Q: What does LDA give for α-MoO$_{3}$ (Pnma, #62)?
A: The average volume per atom is 11.9 Å³/atom.
Experimentally, MoO3 (Pnma) has a volume of 12.69 Å³/atom (diffraction).

Task: estimate the MACE-MPA-0 (machine-learned potential) result for cubic BaCaFeNbO$_{6}$ (F$\bar{4}$3m, #216).
Answer: average volume per atom 13.2 Å³/atom

Q: What does rev-vdW-DF2 give for nisbite (NiSb$_{2}$)?
A: The average volume per atom is 22.1 Å³/atom.
Experiment gives it a volume of 20.95 Å³/atom (diffraction).

Q: What does LDA give for monoclinic ordered P$_{2}$Se$_{0.5}$S$_{2.5}$ (Cm, #8) (at 0.5 GPa)?
A: The average volume per atom is 18.0 Å³/atom.

Q: What does LDA give for orthorhombic SrCaSn$_{2}$O$_{6}$ (Imm2, #44)?
A: The average volume per atom is 12.6 Å³/atom.

Task: estimate the SevenNet-0 (machine-learned potential) result for monoclinic PtPdNi$_{2}$Ge$_{4}$ (Pm, #6).
Answer: average volume per atom 15.1 Å³/atom

Task: estimate the PBEsol result for tetragonal MnFe$_{2}$Ni$_{9}$ (P4/mmm, #123) (+1% biaxial strain in the (001) plane).
Answer: average volume per atom 10.8 Å³/atom

Task: estimate the PBEsol result for rhombohedral HfTaN$_{2}$ (R3m, #160).
Answer: average volume per atom 13.7 Å³/atom